Benchmark for Ba13Sn8Si6As22 (I-42m)

Volume: calculated: r2SCAN+rVV10 29.18 Å³/atom | experiment: 29.01 Å³/atom (296 K, diffraction)